A (001)-oriented film of Fe4Ni (ca. 7 Å thick) was studied in DFT (PBE), where its density of states within about 0.2 eV of the Fermi energy equals 1.311 states/eV per atom, its spin polarization near E_F equals -74.10 % and its max. atomic spin moment m_s equals 2.873 μB. Within vdW-DF-cx, the (1 0 0) facet of CoB (cobalt monoboride) [Pnma, orthorhombic] (10.2-Å-thick slab) (remark: doubtful) is found to have a density of states within about 0.2 eV of the Fermi energy of 0.543 states/eV per atom. The (10-10) facet of InGaAl2O6 [P-3m1, trigonal] (11.0-Å-thick slab) was studied in DFT (PBE), where its valence band maximum below the vacuum level equals 5.88 eV. The (11-20) surface of Sc2InAlN4 [P3m1] (3.5 Å film) was studied in DFT (PBE), where its average nearest-neighbor distance equals 1.943 Å, its geometric slab thickness excluding atomic radii equals 2.166 Å and its shortest nearest-neighbor distance equals 1.815 Å. Within DFT (r2SCAN), a sheet of BiP2V3C6 (remark: doubtful: it includes the strain energy of another functional's geometry) is found to have a mixing energy relative to isostructural BiVC2 and PVC2 sheets of -93.19 meV/atom. Within DFT (PBEsol), NaCoF4 [Cmmm] is found to have a magnetic moment per atom of 0.67 μ_B/atom. Within DFT (PBEsol), the (11-20) facet of Sn2GeSeTe2 [P3m1, trigonal] (6.5-Å-thick slab) is found to have a valence band maximum below the vacuum level of 4.73 eV. When bulk AgCl (Fm-3m) is measured, the smallest direct gap is 5.15 eV. Within DFT (r2SCAN), the (0 0 1) facet of rocksalt silver chloride (11.2-Å-thick slab) is found to have a calculated direct gap E_g,dir of 2.668 eV. Experimentally, SnSSe (alloy, P-3m1) has a band gap of 1.59 eV (nanostructure, diffuse reflectance). An As_Se center (site 2 of 3) in SnSSe [P3m1, trigonal] (site fraction 1/12) was studied in LAK (remark: doubtful: the moment doesn't fit the electron count, so bands are partly filled on this k-mesh), where its calculated largest E_g near the Fermi energy equals 0.516 eV and its calculated E_LUMO − E_HOMO equals 0.000 eV. In experiments on undoped SiC (2H, P63mc), the band gap is 3.3 eV (indirect). Within DFT (LDA), a C_Si^{0} center in 2H-silicon carbide [P6_3mc, hexagonal] (simulation box of 36 atoms) is found to have a calculated largest E_g near the Fermi energy of 2.203 eV and a calculated E_LUMO − E_HOMO of 2.203 eV. LiNiO6I [P312, trigonal] was studied in PET-MAD-S 1.6 (machine-learned potential), where its cell volume per atom equals 10.9 Å^3/atom. Ge substituting for Si (next to 6 Ni, 1 Pt and 6 Si) in PtNi3Si4 [R3] (12.5% Ge) was studied in DFT (r2SCAN), where its density of states within about 0.4 eV of the Fermi energy equals 0.347 states/eV per atom. Within DFT (PBEsol), the (0 1 0) facet of AlIn5As6 [Cm, monoclinic] (19.1-Å-thick slab) is found to have a valence band maximum below the vacuum level of 4.92 eV. Within optB88-vdW, W2Mo2Te3SSe4 [Pm] is found to have a hole effective mass (harmonic mean over directions) of 1.178 mₑ. Ti3Sn [Cmcm] was studied in r²SCAN+rVV10, where its density of states within about 0.2 eV of the Fermi energy equals 0.838 states/eV per atom. Within DFT (LDA), a V_Ga^{0} center (site 4 of 6) in Ga3P2As [Cm, monoclinic] (simulation box of 36 atoms) (remark: doubtful: the moment doesn't fit the electron count, so bands are partly filled on this k-mesh) is found to have a total magnetic moment per cell of 0.500 μB and a max. atomic spin moment m_s of 0.051 μB. A P_Se^{0} center (4-fold site) in NaPSe2 [C2/m, monoclinic] (simulation box of 32 atoms) was studied in DFT (PBEsol), where its total magnetic moment per cell equals 1 μB and its max. atomic spin moment m_s equals 0.292 μB. Within DFT (PBE), the (11-20) facet of In2AsSb [P3m1, trigonal] (6.8-Å-thick slab) is found to have a valence band maximum below the vacuum level of 4.98 eV. A sheet of Bi4Sb2Te9 [C2/m] (1 layer) was studied in DFT (LDA), where its calculated bandgap equals 0.69 eV. A V_P^{0} center in Li2TaPO6 [R3, rhombohedral] (simulation box of 40 atoms) was studied in AM05, where its calculated largest E_g near the Fermi energy equals 3.714 eV and its calculated E_LUMO − E_HOMO equals 0.000 eV. RuVO4 [Cmmm, orthorhombic] was studied in DFT (PBEsol), where its density of states within about 0.2 eV of the Fermi energy equals 0.600 states/eV per atom. CdZnTeSe [R3m, rhombohedral] was studied in DFT (PBE), where its calculated bandgap equals 0.76 eV. Within DFT (LDA), a V_Se^{0} center (site 1 of 3) in WMoSe3Te [P3m1, trigonal] (24-atom supercell, referenced to the pure elements) (remark: doubtful: it includes the strain energy of another functional's geometry) is found to have a formation energy of 3.88 eV. The (0 1 0) facet of Nb2CN [C2/m, monoclinic] (7.9-Å-thick slab) was studied in DFT (r2SCAN) (remark: doubtful: it includes the strain energy of another functional's geometry), where its specific surface energy equals 2.79 J/m^2. A Ge_Si^{0} center (site 1 of 4) in GeSi4 [C2/m, monoclinic] (silicon-rich, 30 atoms/cell) was studied in DFT (LDA) (remark: doubtful: it includes the strain energy of another functional's geometry), where its formation energy equals -0.10 eV. Ni3Pt5GeSi3 [Pm] was studied in PET-OMat-S (machine-learned potential), where its formation energy per atom equals -0.50 eV per atom. Within DFT (PBEsol), a C_N center (next to 6 Mo) in Mo3CrN4 [P-6m2, hexagonal] (site fraction 1/16) (remark: doubtful: it includes the strain energy of another functional's geometry) is found to have a substitutional energy of 0.73 eV. Within DFT (PBEsol), a H_i^{0} center in MgZnAl4O8 [F-43m, cubic] (simulation box of 28 atoms) is found to have a largest displacement of a host atom of 0.049 Å. La2Ru6InSi3 [Pmm2, orthorhombic] was studied in DFT (PBEsol), where its density of states within about 0.4 eV of the Fermi energy equals 0.810 states/eV per atom. In the lab, bulk CsI (B2 (CsCl-type), Pm-3m) shows a band gap of 6.3 eV. Within HSE06@PBE, the (1 1 0) facet of rocksalt cesium iodide (10.8-Å-thick slab) is found to have a calculated direct gap E_g,dir of 4.468 eV. Within r²SCAN+D3(BJ), an Al_Te^{0} center (4-fold site) in NaAlTe2 [Amm2, orthorhombic] (simulation box of 36 atoms) is found to have a density of states within about 0.4 eV of the Fermi energy of 0.363 states/eV per atom. Within DFT (r2SCAN), a Cu_Co center (next to 4 Co, 4 Fe and 4 Ni) in MnFeCo3Ni3 [P-4m2, tetragonal] (doped with 16.7% copper) is found to have a density of states within about 0.4 eV of the Fermi energy of 0.689 states/eV per atom, a spin polarization near E_F of -51.76 %, a total magnetic moment per cell of 25.21 μB and a max. atomic spin moment m_s of 3.472 μB.